Calculated properties

MnNb2O6 [P42/mnm], on the lattice of CuNb2O6 by r2SCAN+rVV10 → net magnetic moment 0.56 μB per atom
Sr$_{2}$NiSeO$_{6}$ [I4/m] by HSE06 (remark: not the ground state) → net magnetic moment 0.20 μB per atom
Cr2Pt2AgAu3 [Fmmm] by PBEsol → net magnetic moment 1.01 μB per atom
LiTiSe$_{2}$ [R$\bar{3}$m], fixed LiCrSe$_{2}$ cell by HSE06 → net magnetic moment 0.25 μB per atom
CoPd$_{3}$ [P4/nmm] by r²SCAN → net magnetic moment 0.75 μB per atom [experimental value: CoPd3 (alloy, Fm-3m): saturation moment per atom 0.85 μB (magnetic induction)]
iron monostannide [C2/m], collinear AFM, moments changing sign from one (010) plane to the next by BEEF-vdW → net magnetic moment 0.00 μB per atom
La6FeBi2 [P-62m] by AM05 → net magnetic moment 0.07 μB per atom
TiVS$_{2}$Se$_{2}$ [P$\bar{3}$m1], fixed HfVS$_{2}$Se$_{2}$ cell by rVV10+SOC → net magnetic moment 0.17 μB per atom
CuGa$_{4}$MnSe$_{8}$ [R3m], +4.5% (0001) biaxial strain by mBEEF → net magnetic moment 0.28 μB per atom
Mg$_{2}$Gd$_{3}$Cd [Cmmm] by PBEsol → net magnetic moment 3.79 μB per atom
Os4FeGa5 [P4/mmm] by PBEsol → net magnetic moment 0.10 μB per atom
GdCdAsO [P4/nmm], -2.4% (001) biaxial strain by PBEsol → net magnetic moment 1.75 μB per atom
CrVZrN$_{3}$ [P3m1] by OFR2 (remark: doubtful) → net magnetic moment 0.22 μB per atom
Fe$_{2}$CoPd [Cmmm], +1.5% (001) biaxial strain by r²SCAN → net magnetic moment 1.99 μB per atom
Y$_{3}$TiCo$_{8}$ [R3m] by PBEsol → net magnetic moment 0.47 μB per atom
Ti$_{2}$MnCoSb$_{2}$ [R3m] by r²SCAN (remark: doubtful) → net magnetic moment 0.32 μB per atom